DFT results

crystal  symmetry  case  observed  theory  remark  calculated band gap Eg [eV]
IrSbTe  Pca2_1, No. 29  -  -  GGA-PBE  -  0.47
AlGaAs2  Pmn2_1, No. 31  -  -  PBE+SOC  -  1.12
PtZrS2Se2  Pm, No. 6  freestanding sheet, 4 layers  -  PBE0@PBE  -  1.51
LiAg3  I4/mmm  (100) surface, 5.9 Å film  -  PBE+D4  -  0.00
TiNbRu2  P4/mmm  -  -  AM05  -  0.00
Al3GaN4  Cm, No. 8  (010) surface plane, 7.8 Å film  Al0.75Ga0.25N (alloy, wurtzite, P63mc): band gap 5.25 eV (film, 300 K, deep-UV photoluminescence)  HSE06@PBE  -  3.72
hexagonal diamond Sn  P6_3/mmc, No. 194  (0001) surface plane, 3.9 Å film, hydrogen-capped  bulk Sn (α): band gap 0.0 eV (0 K, direct)  LDA  -  0.40
η-Zn2Mg  P6_3/mmc, No. 194  (10-10) surface plane, 13.4 Å film  bulk Zn2Mg (P63/mmc): band gap 0 eV (metallic, no gap)  GGA-PBEsol  -  0.00
TaLaN2O  Fmmm, No. 69  -  TaLaN2O (perovskite): optical gap 2.0 eV (powder, 298 K, diffuse reflectance onset)  WC  -  0.58
L12 FePd3  Pm-3m, No. 221  (111) surface plane, 6.7 Å film  bulk FePd3 (Pm-3m): band gap 0 eV (a metal, no gap)  LDA (VWN)  -  0.00
stishovite (SiO2)  -  (100) surface plane, 4.2 Å film  bulk SiO2 (P42/mnm): optical gap 8.75 eV (single crystal, 290 K, optical absorption threshold)  HSEsol  -  6.53
VTaO4  Cmmm, No. 65  (010) surface plane, 6.7 Å film  -  GGA-PBE  -  0.00
Zr2HfSe6  C2/m, No. 12  -  -  PBE+D3(BJ)  doubtful: the gap is so narrow that the bands may be crossed or inverted  0.09
Th2S3-type Ti2O3  Pnma  -  Ti2O3 (R-3c): band gap 0.1 eV  GGA-PBE  doubtful: the gap is so narrow that the bands may be crossed or inverted  0.13
K6Cl5Br  P2/m, No. 10  (110) surface plane, 3.9 Å film  -  HSE  -  4.88
Mn2AuAl  Pmmm  -  -  GGA-PBEsol  -  0.00
Pb2SeS  P4/mmm, No. 123  -  PbS0.5Se0.5 (alloy, Fm-3m): band gap 0.33 eV (300 K)  LDA  -  0.25
SnPb2S2Se  P3m1, No. 156  (11-20) surface plane, 6.4 Å film  -  HSEsol  -  0.89
ferruccite (NaBF4)  Cmcm  (001) surface, 10.4 Å film  -  HSE06@PBE  -  10.04
InGa3As2Sb2  Pm  -  -  mBJ  -  0.48
WAu2S4  P-42m, No. 111  freestanding sheet, 1 layer  -  HSE06@PBE  -  1.85
CuAsN2  I-42d, No. 122  (110) surface plane, 6.4 Å film  -  GGA-PBE  -  0.00
Bi3SbSe2Te4  -  freestanding sheet  -  HSEsol  -  1.17
TiZrSrBaO6  F-43m, No. 216  -  -  PBE+U  -  2.53